First-principles data

In3 N4 Sc1 [P-43m, #215] by SCAN -> calculated band gap 1.39 eV
Cl4 Cs1 K2 Tl1 [P2/m, #10], +1% (010) biaxial strain by PBEsol0 -> calculated smallest direct gap 5.687 eV, median energy of the optical transitions 10.78 eV
Cl6 Fe1 K1 Y1 [P312, #149] by WC (remark: doubtful: it includes the strain energy of another functional's geometry) -> formation energy -1.94 eV/atom
Co1 Fe1 Ga2 Ir2 Mn2 [P-4m2, #115] by r²SCAN (remark: doubtful; without LO-TO splitting) -> highest zone-center phonon 268 cm-1
Co1 Mn2 Nb1 O6 [P1, #1] by r²SCAN -> magnetic moment 0.20 μB/atom
η-AuSn4 [Ccce], +2% uniaxial strain along [010] by LDA -> volume 24.8 Å³/atom [lab value: unstrained AuSn4 (Aea2): volume 24.84 Å³/atom (diffraction)]
C4H8N2S3 [P21, #4], under 3 GPa by HSE06+D3 -> calculated smallest direct gap 2.317 eV
Cl1 Eu1 F1 [P4/nmm, #129] by r²SCAN -> calculated band gap 0.90 eV
N2 Se1 U2 [P-3m1, #164] by AM05 -> volume 16.4 Å³/atom
Ge1 Ni3 S4 [Pmm2, #25] by r²SCAN -> density of states within about 0.4 eV of the Fermi level 0.742 states/eV per atom, energy relative to the I-42m order 33.13 meV/atom
Li2Ti3VO8 [P4332] by r²SCAN (remark: not the ground state) -> Poisson's ratio (Hill average) 0.267, longitudinal speed of sound in a polycrystal 7.743 km/s, transverse speed of sound in a polycrystal 4.368 km/s, elastic Debye temperature 662.2 K
Ge1 O2 Pb6 Si1 [P4/mmm, #123] by SevenNet-l3i5 (machine-learned potential) -> formation energy -0.06 eV/atom
Ag2 Al6 Cu1 Ni1 [Amm2, #38] by r²SCAN -> volume 14.9 Å³/atom
K1 S3 [C2, #5] by r²SCAN -> formation energy -0.61 eV/atom
monoclinic Ga2Se3 by GGA-PBEsol -> electron effective mass 0.13 m_e
C8H4N2S2 [P21/c], at 2 GPa by LDA (remark: doubtful) -> electron effective mass 4.43 m_e